MACE-MPA-0 (machine-learned potential) gives SrAl2NbO6 (P4/mmm) an elastic constant C44 of 133.7 GPa. DFT-PBEsol predicts that Nb2TiRe (P2/m) has a heat of formation of -0.2 eV per atom. DFT-PBEsol predicts that MnS (P4/nmm, No. 129) (pressure: 2 GPa) has an atomic volume of 16 Å^3/atom. As measured, MnS (F-43m) at ambient pressure has a volume of 21.95 Å³/atom (diffraction). DFT (r2SCAN) gives Zn₂SnGeO₆ (C2/m, No. 12) (+2% uniaxial deformation along [001]) an effective mass of electrons of 0.25 m_e. DFT-PBEsol gives In3Al3N4As2 (P3m1) a density of electronic states g(E) within roughly 0.4 eV on either side of the Fermi level of 0.072 states/eV per atom. MACE-MPA-0 (machine-learned potential) gives CuS (P4₂/mmc, No. 131) (+0.5% uniaxial deformation along [110]) a strain energy per atom of 0.027 meV per atom and an axial stress under uniaxial loading (tensile positive) of 0.102 GPa. PBE+D3(BJ) gives Mo2S3Te (P3m1) (P3m1 order with 20% unlike pairs) an a-axis length of 3.230 Å, a c-axis lattice parameter of 12.46 Å, a density of 6.131 g/cm3 and an average nearest-neighbour interatomic distance of 2.458 Å. GW (G₀W₀@PBE) gives cubic SrTiO₃ (Pm3̄m, No. 221) a computed band gap of 3.4 eV. In the lab, it shows a band gap of 3.2 eV (powder, photoelectrochemical photocurrent spectrum). DFT-PBEsol predicts that zinc-blende InP (F4̄3m, No. 216) (remark: without LO-TO splitting) has an ω_max(Γ) of 296 cm-1. When it is measured, the highest zone-centre phonon is 308.2 cm⁻¹ (zincblende, 4.2 K, quoted from earlier work). DFT-PBEsol gives TiTaC2 (R-3m) an atomic volume of 10 Å^3/atom. DFT (LDA) predicts that L12 NbZn₃ has an atomic volume of 14 Å^3/atom. Experimentally, it has a volume of 15.22 Å³/atom (diffraction). DFT-PBE predicts that Sc₂GaAlN₄ (Cm, No. 8) (-4.5% biaxial (001) strain at constant perpendicular cell length) has an average nearest-neighbour interatomic distance of 2.051 Å, a shortest N nearest-neighbour distance of 1.996 Å and a longest center-to-vertex distance in the N coordination polyhedron of 2.313 Å.